DFT results

Task: estimate the GGA-PBEsol result for magnesite (MgCO$_3$) in R-3c.
Answer: C$_{13}$ 60.97 GPa, C$_{33}$ 150.3 GPa, C$_{44}$ 56.17 GPa, Hill-averaged Poisson ratio 0.253, speed of sound (longitudinal, polycrystalline) 8.214 km/s and aggregate shear-wave velocity V$_S$ 4.724 km/s
In the lab, it shows a C13 of 59.6 GPa (Brillouin spectroscopy), a C33 of 156 GPa (ultrasonic), a C44 of 54.8 GPa (magnesite, 298 K), a Poisson's ratio of 0.25, a longitudinal speed of sound of 8.241 km/s (calcite type, 298 K, Hill average of single-crystal stiffnesses, ultrasonic pulse) and a transverse speed of sound of 4.75 km/s (magnesite).